Ag1 La3 Mg2 (space group P4/mmm, tetragonal) was studied in r2SCAN, where its basal-plane ρ$_{e}$-ph at 300 K equals 65.90 uOhm cm, its phonon resistivity ρ$_{ph}$ parallel to c at T = 300 K equals 94.03 uOhm cm, its electron-phonon mass enhancement parameter λ equals 0.673 and its electronic mean free path ℓ at 300 K equals 3.615 nm. Cu3 Sr1 Zn2 (space group P6/mmm, hexagonal) (at the lattice parameters of SrRh$_{3}$Zn$_{2}$) was studied in r2SCAN, where its basal-plane ρ$_{e}$-ph at 300 K equals 14.03 uOhm cm, its phonon resistivity ρ$_{ph}$ parallel to c at T = 300 K equals 5.593 uOhm cm, its electron-phonon mass enhancement parameter λ equals 0.352 and its electronic mean free path ℓ at 300 K equals 12.42 nm. Within PBEsol, Ir3 V1 (space group P6$_{3}$/mmc, hexagonal) is found to have a basal-plane ρ$_{e}$-ph at 300 K of 13.44 uOhm cm, a phonon resistivity ρ$_{ph}$ parallel to c at T = 300 K of 8.983 uOhm cm, an electron-phonon mass enhancement parameter λ of 0.238 and an electronic mean free path ℓ at 300 K of 13.17 nm. In experiments on Ir (Fm-3m), the resistivity is 4.7 μΩ cm (polycrystal, 273 K, handbook value) and the resistivity is 4.93 μΩ cm (273 K, ideal pure strain-free limit, residual resistivity subtracted). In experiments on Ir (fcc, Fm-3m), the electron–phonon coupling constant is 0.35. iridium (Ir) (space group R$\bar{3}$m, rhombohedral) was studied in r2SCAN, where its basal-plane ρ$_{e}$-ph at 300 K equals 8.834 uOhm cm, its phonon resistivity ρ$_{ph}$ parallel to c at T = 300 K equals 11.11 uOhm cm, its electron-phonon mass enhancement parameter λ equals 0.547 and its electronic mean free path ℓ at 300 K equals 5.484 nm.